MgAl2SiO6 [R-3]
functional: PBEsol
second-order elastic constant C13: 73.24 GPa
second-order elastic constant C33: 427.5 GPa
second-order elastic constant C44: 106.6 GPa
Poisson's ratio (Voigt–Reuss–Hill average): 0.221
polycrystalline longitudinal sound velocity: 10.08 km/s
vt (polycrystal): 6.034 km/s

xenon [Im-3m]
functional: HSEsol
theoretical Eg: 7.32 eV
lab value: Xe (Fm-3m): band gap = 9.33 eV (limit of the j=3/2 exciton series)

CoSnF6 [I4/m], magnetic moments reversed on every other (101) plane
functional: PBEsol
remark: doubtful: the cells may differ in a second way, such as a distortion that only some of them made, so their differences needn't come from the stated change
ΔE vs. the FM-initialized calculation: -231.3 meV per Co atom

MgFe6As4 [P-6m2]
functional: PET-OMat-S (machine-learned potential)
remark: without LO-TO splitting
highest optical phonon frequency at Γ: 324 1/cm